LDA gives nevskite (bismuth monoselenide) (-2.4% (0001) biaxial strain, out-of-plane dimension fixed) an elastic strain energy of 13.69 meV atom⁻¹ and an average in-plane stress (tensile positive) of -3.349 GPa. PET-MAD-S 1.6 (machine-learned potential) predicts that Sc1 Y1 (No. 187) ((0001)-plane biaxial strain: +1.2%) has a lowest optical phonon frequency at Γ (imaginary shown as negative) of 110.3 1/cm. revTPSS gives MgZn2O3 (R3) (at 10 GPa) an electron effective mass m* of 0.23 m₀. PBE predicts that Ge2 N4 Si1 (No. 122) (-1.5% [100] uniaxial strain) has an elastic strain energy of 1.460 meV atom⁻¹ and a uniaxial stress σ (positive in tension) of -2.726 GPa. CHGNet 0.3.0 (machine-learned potential) gives Hf1 O6 Sc2 Sr1 (No. 44) a volume per atom of 13.0 Å^3/atom. PBEsol gives LaScAlBiO6 (Pm) a hole eff. mass (directional harmonic avg.) of 2.351 m₀. Experiment gives NiSi (Pnma) a volume of 12.09 Å³/atom (diffraction). PET-OMat-S (machine-learned potential) gives nickel monosilicide (NiSi) (No. 225) a volume per atom of 13.3 Å^3/atom. PET-OMat-S+D3(BJ) (machine-learned potential) predicts that silver cobaltite (AgCoO2) (No. 166) (remark: without LO-TO splitting) has a highest Γ-point phonon frequency of 673 1/cm. PBEsol predicts that HfSnO4 (P4/mmm) has an electron effective mass m* of 0.22 m₀. r2SCAN gives KSrCl3 (P4/mbm) an electron effective mass m* of 0.46 m₀. r2SCAN gives ordered Ta0.5Nb0.5VO5 (No. 6) a d_max from V to its first coordination shell of 2.065 Å. SevenNet-l3i5 (machine-learned potential) predicts that ZrTi3Si4 (Pmmm) (+2% uniaxial strain along [100]) has an elastic strain energy of 0.357 meV atom⁻¹ and a uniaxial stress σ (positive in tension) of 0.310 GPa.